formula & symmetry & case & functional & remark & result & observed \\
\hline
cubic CeO₂(1 1 1) surface & - & 12.5 Å thick & HSEsol & - & E_vac − E_VBM 7.3 eV & CeO2 (Fm-3m): ionisation energy = 7.55 eV (film, (111) face, photoelectron spectroscopy) \\
tetragonal Mo₅Ta₃ & I4mm, no. 107 & Ti_Ta center (next to 8 Mo and 6 Ta), 1 of 12 replaced & HSE & - & density of states within about 0.4 eV of the Fermi energy 0.472 states/eV per atom & - \\
monoclinic Al₃Ga₃In₂P₈ & Pm, no. 6 & Zn_In center (site 1 of 2), 1 of 4 replaced & r²SCAN & - & ΔE_sub 0.7 eV & - \\
Zr2Ir2FeCo & C2/m & - & mBEEF & - & net magnetization 0.7 μ_B/atom & - \\
rhombohedral IrRbTe₂(11-20) surface & R-3m, no. 166 & 10.3 Å thick & HSE & - & theoretical smallest valence-to-conduction band gap at the same k-point 0.844 eV & - \\
trigonal U₃O₈ & P-31m, no. 162 & - & PBEsol+U & - & net magnetization 0.2 μ_B/atom & - \\
WMo & P4/nmm & (100) surface, 11.1 Å film & r2SCAN+SOC & - & specific surface energy 3.3 J/m² & - \\
tetragonal MnHf₂B₂ & P4/mbm, no. 127 & - & PBEsol+DMFT & - & long-time d-shell moment in the paramagnet (maximum over sites) 0.277 μ_B; highest instantaneous on-site magnetic moment of the d electrons 1.862 μ_B & - \\
FeNiSnO4 & Imma & - & r2SCAN+rVV10 & - & spin polarization near the Fermi level -94.17 %; highest spin moment of any atom 3.345 μ_B & - \\
hexagonal Au₂Nb & P6/mmm, no. 191 & Ge_Nb center, 1 of 9 replaced & GGA-PBEsol & doubtful & ΔE_sub 1.4 eV & - \\
tetragonal MoCu₂Se₄ & I-42m, no. 121 & two-dimensional crystal, 3 layers thick & r2SCAN+rVV10 & - & theoretical smallest valence-to-conduction band gap at the same k-point 1.376 eV & - \\
monoclinic Al₅Cu₂Ag & Cm, no. 8 & - & r²SCAN & - & unit-cell parameter a 8.950 angstrom; length of lattice vector b 2.846 angstrom; unit-cell parameter c 9.426 angstrom & - \\
tetragonal ZrCaLi₂As₄ & P4mm, no. 99 & Mg_Li center, Mg doping level: 12.5% & SCAN & - & density of states within about 0.4 eV of the Fermi energy 0.231 states/eV per atom & - \\
hexagonal Ni₃GeSi(11-20) surface & P-6m2, no. 187 & 9.5 Å thick & r²SCAN & - & mean nearest-neighbour (NN) spacing 2.314 angstrom; z_max − z_min of the slab's atomic positions 7.858 angstrom; minimum interatomic distance 2.167 angstrom & - \\
trigonal VTaN & P3m1, no. 156 & - & r²SCAN & - & unit-cell parameter a 2.991 angstrom; unit-cell parameter c 4.637 angstrom & - \\
orthorhombic Al₂CuIr(1 1 0) surface & Cmme, no. 67 & 4.3 Å thick & rev-vdW-DF2 & doubtful: it includes the strain energy of another functional's geometry & specific surface energy 1.8 J/m² & - \\